Calculations on silicon under +0.6% strain with gallium impurities at a concentration of 1×10¹⁶/cm³ with VASP (r²SCAN) yield a binding energy of 39.3 meV, a rms radius of 2.68 nm and a freeze-out temperature of 107 K.
With G0W0 from r²SCAN, we obtain for ZnSiCl (P-3m1, no. 164) (start: r²SCAN) a least direct gap by G0W0 from r2SCAN of 1.86 eV and an excess of the least direct gap over the band gap by G0W0 from r2SCAN of 0.00 eV.
Calculations on LiOH (P212121) with DFT-r2SCAN yield a density of 1.71 g/cm³ and a cohesive energy of 3.88 eV/atom. When LiOH (P4/nmm) is measured, the density is 1.46 g/cm³ and the cohesive energy is 1111.1 kJ/mol, or 3.8387 eV per atom (standard enthalpy of atomisation at 298 K).
With our DFT code (PBE), we obtain for the (111) crystal face of Au a lowest exchange energy with the second layer of 0.00 eV, a height of OH above the scaling line of 0.13 eV, an overpotential of oxygen reduction of 0.749 V and a dissolution potential of 1.50 V.
Calculations on H in W with 25 ppm vacancies at 500 °C with our DFT code (LDA) yield a migration barrier of 0.152 eV, a trap's binding energy of 1.24 eV, a log10 of the apparent Sieverts' constant in mol/(m³ Pa^½) of -0.848 and a log10 of the permeability in mol/(m s Pa^½) of -12.85.
Calculations on MoTe2, doped with 10^18.5 cm⁻³ Nb, grown at 800 °C with anion share 0.3 with VASP (PBEsol) (remark: an upper limit) yield a log10 of the compensating charge per cm³ of 12.
Calculations on 6 nm thick TiN with Sc-decorated Σ5(210) grain boundaries with DFT-PBE yield a solution energy of copper of 0.832 eV, a migration barrier of copper of 0.978 eV and a boundary energy of 1.63 J/m².
Calculations on BaBiO2I (Cmcm) with DFT-r2SCAN yield a density of 6.56 g/cm³, an energy above competing phases of -75 meV/atom and a cohesive energy of 4.26 eV/atom.
With DFT-r2SCAN, we obtain for the (201) surface of YbRhGe (Pnma, no. 62) a work function of 3.4 eV.
With optB86b-vdW, we obtain for ordered GaAlSe<sub>0.5</sub>S<sub>2.5</sub> (P2/m, no. 10) a magnetic moment of 0.0 μB/atom.
With DFT-HSE06, we obtain for Rb<sub>2</sub>ScInO<sub>4</sub> (C2/m, no. 12) a theoretical band gap of 4.4 eV.
Calculations on RbBiF<sub>6</sub> (R-3, no. 148) with DFT-r2SCAN yield a volume of 17 Å³/atom. Experiment gives RbBiF6 (R-3) a volume of 16.93 Å³/atom (diffraction).
Calculations on CuGaSe2, doped with 10^18.5 cm⁻³ Li, grown at 650 °C with anion share 1 and copper share 0.75 with HSE with 33% exact exchange yield a log10 of the holes per cm³ of 19.01, an acceptor level of 0.0408 eV, a log10 of the compensating charge per cm³ of 16.05 and a supersaturation of -0.602 eV.
Calculations on PbCuI<sub>3</sub> (P6<sub>3</sub>mc, no. 186) with r²SCAN+rVV10 yield a theoretical least direct gap of 1.35 eV.
With DFT-r2SCAN, we obtain for MgZrN<sub>2</sub> (R-3m, no. 166) a density of 5.21 g/cm³, an energy above competing phases of 12 meV/atom and a cohesive energy of 5.84 eV/atom.
With DFT-r2SCAN, we obtain for the (101) surface of PdS2 (Pnnm) a work function of 5.1 eV.
With r²SCAN+rVV10, we obtain for TaMoC<sub>2</sub> (R-3m, no. 166) a magnetic moment of 0.0 μB/atom.
Calculations on LaFeGe<sub>3</sub> (I4mm, no. 107) with DFT-r2SCAN yield a formation energy of -0.4 eV/atom.
Calculations on 20 µm of 2H-AlGaN2, doped to 2.2e16 cm⁻³ with Golden-rule ionisation rates on PBE orbitals with energies corrected to HSE06 yield a holes' ionisation threshold of 5.57 eV.
With DFT-PBE, we obtain for LuPt (Cmcm) a magnetic moment of 0.0 μB/atom.
Calculations on a H interstitial (H<sub>i</sub>) in KTlBr<sub>2</sub> (R-3m, no. 166) with r²SCAN+rVV10, against HSE06's band edges yield a defect's acceptor level, above the valence-band top of 2.06 eV and a defect's deepest level, from the nearer band edge of 2.05 eV.
Calculations on diamond (C), doped with 10^19 cm⁻³ B, grown at 1100 °C with 10^−1 bar of hydrogen, annealed at 600 °C with VASP (PBEsol) (remark: hydrogen from H2 or its compound with the anion, whichever gives it the lower chemical potential) yield a log10 of the holes per cm³ of 17.73 and a supersaturation of -0.200 eV.
With r²SCAN+rVV10, we obtain for LaAlN2 (P3121) a formation energy of -1.6 eV/atom.
Calculations on the (112) surface of MnFeCo4Ge2 (P4/mmm) with RPBE yield an adsorption energy of H by RPBE of -0.60 eV, an adsorption energy of N by RPBE of -0.38 eV and an adsorption energy of H less that of N by RPBE of -0.22 eV.